Calculated properties

DFT (r2SCAN) gives P substituting for O in pyrite-type lead dioxide [No. 205] (1 in 16) a lattice parameter a of 5.515 Å, an average distance from the impurity site to the 3 nearest atoms of 2.224 Å and a per-atom volume change ΔV/V0 of 8.343 %.
HSE12 predicts that the (100) surface of RuAl2 [Fddd] (10.6 Å film) has a calculated bandgap energy of 0.0 eV. Measurements on bulk RuAl2 (Fddd) find a band gap of 0.3 eV (polycrystal, 95% dense, Arrhenius fit of resistivity above 500 K).